r²SCAN+rVV10 gives ordered MgSnAs1.5P0.5 (C2) a ΔEf of -0.40 eV/atom.
r2SCAN gives Hf3ScN2 (P63/mmc) a ΔEf of -1.28 eV/atom.
r2SCAN predicts that RhHfGe2 (Pbam) has a ΔEf of -0.65 eV/atom.
HSE06 predicts that ZnBa2TeO6 (Fm-3m) has a ΔEf of -2.03 eV/atom.
r2SCAN gives CrScO3 (R3c) a ΔEf of -3.11 eV/atom.
r²SCAN+rVV10 gives Ce3LiS6 (Cmc21) a ΔEf of -2.05 eV/atom.
r2SCAN predicts that Hf4Sc3N8 (C2/m) has a ΔEf of -1.96 eV/atom.
r²SCAN+rVV10 predicts that Rh2Eu5 (C2/c) has a ΔEf of -0.37 eV/atom.
LDA gives MnP-type NiSi (Pnma) a ΔEf of -0.61 eV/atom. Experiment gives it a formation enthalpy of -89.6 kJ/mol (298 K).
revTPSS predicts that La5RhGa2 (Pbam) has a ΔEf of -0.47 eV/atom.
r²SCAN+rVV10 gives MgO a ΔEf of -3.03 eV/atom. When MgO (Fm-3m) is measured, the formation enthalpy is -601.6 kJ/mol.
r2SCAN gives Cu9SbAs2S12 (I-42m) a ΔEf of -0.30 eV/atom.
r2SCAN gives BiGaO3 (R3m) a ΔEf of -1.62 eV/atom.
r²SCANh predicts that Cu12NbO16P3 (P3m1) has a ΔEf of -1.32 eV/atom.
r²SCAN+rVV10 gives BeZnTe2 (I-42d) a ΔEf of -0.49 eV/atom.
r2SCAN predicts that Mg7La4Ge6 (C2/m) has a ΔEf of -0.67 eV/atom.
r2SCAN predicts that Ni7TaP2 (I4/mmm) has a ΔEf of -0.43 eV/atom.
r2SCAN predicts that TaHfSe (P4/nmm) has a ΔEf of -0.87 eV/atom.
r²SCAN+rVV10 gives Nb3K2Br9 (C2/m) a ΔEf of -1.35 eV/atom.
r2SCAN gives Bi3Sr7O2 (I4/mmm) a ΔEf of -1.69 eV/atom.
r2SCAN gives Al5Ru6Mo (Immm) a ΔEf of -0.66 eV/atom.
r2SCAN gives Pd4GeSb (Pnma) a ΔEf of -0.47 eV/atom.
r²SCAN+rVV10 gives La2ReO5 (I4/m) a ΔEf of -3.11 eV/atom.
r²SCAN+rVV10 gives AlCu5Pd4 (R-3m) a ΔEf of -0.31 eV/atom.
vdW-DF3-opt2 gives Bi2OSe2 (P4/nmm) a ΔEf of -0.70 eV/atom.
r²SCAN+rVV10 predicts that LiBi3S5 (C2/m) has a ΔEf of -0.64 eV/atom.
r²SCAN+rVV10 gives Nb2GaC MAX phase (P63/mmc) a ΔEf of -0.62 eV/atom.
r²SCAN+rVV10 predicts that La5KSe8 (I-4) has a ΔEf of -2.29 eV/atom.
r²SCAN+U gives Ba24RuV7O40 (I-4m2) a ΔEf of -2.87 eV/atom.
r2SCAN predicts that C14 Fe2Zr has a ΔEf of -0.20 eV/atom. As measured, Fe2Zr (Fd-3m) has a formation enthalpy of -75 kJ/mol (298.15 K, value recommended from a review of earlier thermodynamic measurements).
r2SCAN predicts that Pb7CdCu8Ho8 (Fmm2) (nonmagnetic calculation) has a ΔEf of -0.41 eV/atom.
PBEsol gives Zn2Ni6B (Fm-3m) a ΔEf of -0.23 eV/atom.